Computed values

* NiWO4 (space group P2/c): DFT (PBEsol) a-axis length 4.528 Å, b lattice parameter 5.619 Å, lattice constant c 4.892 Å, ∠(a, c) 89.88 deg; vs experimental value: a = 4.599, c = 4.907 Å (monoclinic wolframite, diffraction, on the paper's own axes)